First-principles data

Mg₆RhAg (I4/mmm)
functional: PET-OMat-S (machine-learned potential)
remark: without LO-TO splitting
highest optical phonon frequency at Γ: 261 cm-1

AgCu₇ (P4/mmm)
functional: PBEsol
remark: without LO-TO splitting
highest optical phonon frequency at Γ: 253 cm-1

LaScGa2 (Fm-3m)
functional: PET-OMat-S (machine-learned potential)
remark: without LO-TO splitting
highest optical phonon frequency at Γ: 160 cm-1

Co₂MoSi₃ (R3m)
functional: MACE-MPA-0 (machine-learned potential)
remark: without LO-TO splitting
highest optical phonon frequency at Γ: 331 cm-1

Ti4ZnGeC2 (P-6m2)
functional: PET-MAD-S 1.6 (machine-learned potential)
remark: without LO-TO splitting
highest optical phonon frequency at Γ: 635 cm-1

GdScO₃ (gadolinium scandate) (P2₁/m)
functional: rigid-ion Morse (force field)
remark: without LO-TO splitting
highest optical phonon frequency at Γ: 831 cm-1
experimental value: GdScO3 (Pnma): highest zone-centre phonon 669 cm⁻¹ (single crystal, polarized Raman scattering at room temperature)

TiAl₈ (I4/mmm)
functional: LDA
remark: without LO-TO splitting
highest optical phonon frequency at Γ: 305 cm-1

MoNi2Zn (P4/mmm)
functional: PBEsol
remark: without LO-TO splitting
highest optical phonon frequency at Γ: 270 cm-1

TiVC2 (P63/mmc)
functional: PBEsol
remark: without LO-TO splitting
highest optical phonon frequency at Γ: 677 cm-1

YS₂ (yttrium disulfide) (P2₁/c)
functional: PBEsol
remark: without LO-TO splitting
highest optical phonon frequency at Γ: 365 cm-1

BaCrO₄ (barium chromate) (Cmcm)
functional: PET-MAD-S 1.6 (machine-learned potential)
remark: without LO-TO splitting
highest optical phonon frequency at Γ: 915 cm-1

Zr₃PtN (Cmcm)
functional: PET-OMAD-S (machine-learned potential)
remark: without LO-TO splitting
highest optical phonon frequency at Γ: 497 cm-1

WPt₅ (R32)
functional: EAM (force field)
remark: without LO-TO splitting
highest optical phonon frequency at Γ: 151 cm-1

La₆PAs₅ (C2/m)
functional: SevenNet-l3i5 (machine-learned potential)
remark: without LO-TO splitting
highest optical phonon frequency at Γ: 196 cm-1

Sc₃PdAg₂ (P4/mmm)
functional: PET-OMat-S (machine-learned potential)
remark: without LO-TO splitting
highest optical phonon frequency at Γ: 218 cm-1

Ga₃PAsSb (Cmc2₁)
functional: LDA
remark: without LO-TO splitting
highest optical phonon frequency at Γ: 361 cm-1